formula  space group  case  method  result  lab value
Mn<sub>3</sub>Sn  P6<sub>3</sub>/mmc  under biaxial strain of -0.5% in the (0001) plane  PBEsol  magnetic moment per atom 1.2 μB/atom  -
T-lanthanum copper oxide  I4/mmm  under biaxial strain of +2.4% in the (110) plane  PET-MAD-S 1.6 (machine-learned potential)  volume per atom 14 Å3/atom  unstrained La2CuO4 (Cmce): volume = 13.63 Å³/atom (diffraction)
In<sub>3</sub>Al<sub>2</sub>P<sub>2</sub>As<sub>3</sub>  R3m  -  PBEsol  calculated lowest direct bandgap 0.553 eV  -
GaBP<sub>2</sub>  P-6m2  -  rev-vdW-DF2  volume per atom 21 Å3/atom  -
Co<sub>8</sub>GeSi<sub>7</sub>  R3  -  GFN1-xTB (tight binding)  volume per atom 12 Å3/atom  -
silver gallium ditelluride  R3m  -  RPBE+SOC  average DOS within approximately ±0.2 eV of the Fermi level 0.523 states/eV per atom; Fermi-surface average of v<sub>F</sub> 6.095 10⁵ m/s  -
TiTaCSi  R3m  -  SevenNet-0 (machine-learned potential)  volume per atom 13 Å3/atom  -
Mo4Se5S3  Cm  +1% uniaxial strain along [010]  r²SCAN+D3(BJ)  direction-averaged hole mass m<sub>h</sub> (harmonic mean) 0.827 m₀; energy difference ΔE with respect to the unstrained lattice 1.027 meV atom⁻¹; stress along the uniaxial loading direction (positive for tension) 1.782 GPa  -